{"compound": "Ge2Zn2S3Te", "space_group": "Cm", "system": "on the lattice of Ge2Sn2S3Te", "method": "DFT-HSE06", "calculated bandgap energy [eV]": 1.24}
{"compound": "Mn2N", "space_group": "P-31m", "method": "DFT-PBEsol", "bulk modulus K [GPa]": 226}
{"compound": "paraelectric LiTaO3", "system": "+4.5% [0001]/[1-100] shear strain", "method": "evGW0@r2SCAN", "calculated Eg (direct) [eV]": 4.942, "observed": "unstrained LiTaO3 (R3c): smallest direct gap 4.9 eV (298 K)"}
{"compound": "Zn2Ni12CuAg", "space_group": "Cmmm", "method": "PBEsol+DMFT", "highest long-lived on-site d-electron moment in the paramagnetic (PM) phase [μ_B]": 0.277, "highest instantaneous on-site magnetic moment of the d electrons [μ_B]": 1.020, "quasiparticle mass renormalization": 2.199}
{"compound": "LiSnCl3", "space_group": "Pm", "method": "SOGGA", "transverse wave speed cT in a polycrystalline solid [km/s]": 1.352, "θD from elastic constants [K]": 150.4}
{"compound": "GaAlO3", "space_group": "Pnma", "method": "DFT-r2SCAN", "median photon energy of the optical transitions [eV]": 11.46}
{"compound": "SnGe3S4", "space_group": "Pmmm", "system": "1 GPa", "method": "DFT-r2SCAN", "calculated bandgap energy [eV]": 0.00, "observed": "Ge0.75Sn0.25S (Pnma): band gap 1.4 eV (nanostructure, diffuse reflectance)"}
{"compound": "BaSc2FeO6", "space_group": "R-3", "method": "MVS", "net spin moment [μ_B/atom]": 0.40}
{"compound": "SnClI", "space_group": "Pnma", "system": "under uniaxial strain of +0.5% in the [010] direction", "method": "r2SCAN+rVV10", "unit-cell edge length a [angstrom]": 8.516, "unit-cell parameter b [angstrom]": 4.405, "lattice constant c [angstrom]": 10.12, "mass per unit volume [g/cc]": 4.917, "mean NN distance [angstrom]": 2.771, "shortest Sn–neighbor distance in the first coordination shell [angstrom]": 2.617, "observed": "SnClI (Pnma): a = 8.42, b = 4.43, c = 10.04 Å (X-ray diffraction, on the paper's own axes)"}
{"compound": "C6H4Te4", "space_group": "P21/c", "method": "r2SCAN+D3(BJ)", "hole eff. mass (directional harmonic avg.) [m_0]": 0.689}
{"compound": "Ba2CuP2", "space_group": "Cmc21", "system": "+3% [100]/[001] shear strain", "method": "PET-OMAD-S (machine-learned potential)", "strain energy Es [meV atom⁻¹]": 0.872, "shear stress [GPa]": 0.411}
{"compound": "SnAs2O7", "space_group": "P63/m", "method": "DFT-r2SCAN", "atomic volume [Å³ per atom]": 15.4}
{"compound": "Ba2SnTe3", "space_group": "C2/c", "system": "+1.5% (001) biaxial strain, out-of-plane dimension fixed", "method": "DFT-PBEsol", "remark": "doubtful", "CBM effective mass [m_0]": 0.55}
{"compound": "UCo5Si3", "space_group": "P4/mmm", "system": "+2.25% (001) biaxial strain, out-of-plane dimension fixed", "method": "HISS", "remark": "doubtful: a control may not isolate what it is meant to, or may not be quite as described", "net spin moment [μ_B/atom]": 1.01}
{"compound": "NbCo3NiAg", "space_group": "R3m", "system": "6 GPa", "method": "DFT (LDA)", "net spin moment [μ_B/atom]": 0.35}
{"compound": "Ti3IrCo2", "space_group": "P-3m1", "system": "under uniaxial strain of +2% in the [1-100] direction", "method": "DFT-r2SCAN", "average DOS within approximately ±0.4 eV of the Fermi level [states/eV per atom]": 0.577, "spin polarization ratio near the Fermi energy [%]": 58.59, "largest on-site spin moment [μ_B]": 1.536}
{"compound": "Rb2MnFeC6N6", "space_group": "Fm-3m", "system": "under uniaxial strain of +1% in the [111] direction", "method": "DFT-r2SCAN", "net spin moment [μ_B/atom]": 0.06}
{"compound": "NpP", "space_group": "P-6m2", "method": "AM05", "average DOS within approximately ±0.2 eV of the Fermi level [states/eV per atom]": 2.704, "Fermi-surface average of vF [10⁵ m/s]": 1.134, "spin polarization ratio near the Fermi energy [%]": 88.46, "largest on-site spin moment [μ_B]": 3.553, "E − E_rocksalt [meV atom⁻¹]": 283.9, "observed": "NpP (NaCl type, Fm-3m): ordered moment 2.3 μB (for Np, larger of two moments in 3+3- structure)"}
{"compound": "UVC2", "space_group": "Pnma", "system": "under uniaxial strain of +1.5% in the [001] direction", "method": "DFT-PBEsol", "average DOS within approximately ±0.4 eV of the Fermi level [states/eV per atom]": 0.935, "strain energy Es [meV atom⁻¹]": 2.920, "axial stress under uniaxial loading (tensile positive) [GPa]": 5.384}
{"compound": "AgZn5", "space_group": "P-62m", "method": "DFT (LDA)", "elastic tensor component C44 [GPa]": 82.67, "isotropic Poisson ratio (VRH)": 0.264, "longitudinal wave velocity of the polycrystalline aggregate [km/s]": 5.189, "transverse wave speed cT in a polycrystalline solid [km/s]": 2.937, "θD from elastic constants [K]": 410.0}
{"compound": "Hf2FeIr2CoGa2", "space_group": "P-4m2", "method": "DFT-PBEsol", "enthalpy of formation [eV atom⁻¹]": -0.61}
{"compound": "MgSn2O3", "space_group": "P3m1", "method": "OFR2", "atomic volume [Å³ per atom]": 17.5}
{"compound": "4Hb-TaSe2", "space_group": "P63/mmc", "system": "-0.8% uniaxial strain along [11-20]", "method": "r2SCAN+D3(BJ)", "lattice constant c [angstrom]": 25.25, "mass per unit volume [g/cc]": 8.605, "mean NN distance [angstrom]": 2.588, "shortest Se–neighbor distance in the first coordination shell [angstrom]": 2.585, "largest Se–ligand distance in the first coordination shell [angstrom]": 2.598, "mean ε_trans [%]": 0.158, "observed": "unstrained TaSe2 (4Hb, P63/mmc): a = 3.46, c = 25.188 Å; unstrained TaSe2 (α): density 8.6 g/cm³"}
{"compound": "CsBe4Sb3", "space_group": "P4/mmm", "method": "r2SCAN+D4", "enthalpy of formation [eV atom⁻¹]": -0.01}
{"compound": "CdHfF6", "space_group": "R-3", "method": "MACE-MPA-0 (machine-learned potential)", "remark": "without LO-TO splitting", "ω_max(Γ) [cm-1]": 614}
{"compound": "Sc2PdCu", "space_group": "P4/mmm", "method": "RPA@r2SCAN", "enthalpy of formation [eV atom⁻¹]": -0.60}
{"compound": "V6NiGe", "space_group": "Pm-3", "method": "DFT-PBEsol", "average DOS within approximately ±0.2 eV of the Fermi level [states/eV per atom]": 1.618, "spin polarization ratio near the Fermi energy [%]": 5.88, "largest on-site spin moment [μ_B]": 0.208}
{"compound": "tetragonal YC2", "system": "under uniaxial strain of -1% in the [110] direction", "method": "TM", "average DOS within approximately ±0.2 eV of the Fermi level [states/eV per atom]": 0.257, "Fermi-surface average of vF [10⁵ m/s]": 9.221}
{"compound": "Rh3PtAl4", "space_group": "Pmmm", "method": "DFT-PBEsol", "lowest optical-branch frequency at the BZ center (negative for an imaginary mode) [cm-1]": 95.04}
{"compound": "Zr5Al4", "space_group": "P63/mcm", "method": "DFT-HSE06", "enthalpy of formation [eV atom⁻¹]": -0.48, "observed": "formation enthalpy -468 kJ/mol (Knudsen effusion)"}
{"compound": "InGa6As7", "space_group": "R3m", "system": "under biaxial strain of -1.6% in the (0001) plane", "method": "DFT-HSE06", "unit-cell edge length a [angstrom]": 3.989, "lattice constant c [angstrom]": 70.13, "mass per unit volume [g/cc]": 5.451, "mean NN distance [angstrom]": 2.453, "shortest As–neighbor distance in the first coordination shell [angstrom]": 2.441, "largest As–ligand distance in the first coordination shell [angstrom]": 2.627}
{"compound": "MnCo5Tl6", "space_group": "Cmmm", "system": "under biaxial strain of +1% in the (001) plane", "method": "DFT-PBEsol", "atomic volume [Å³ per atom]": 16.3}